When HoCo3B2 (space group P6/mmm) (+3% uniaxial strain along [11-20]) is calculated with hybrid DFT (HSE06), the net moment is 0.85 μB per atom. In experiments on unstrained HoCo3B2 (P6/mmm), the saturation moment per atom is 1.627 μB (magnetization at 4.2 K up to 7 T).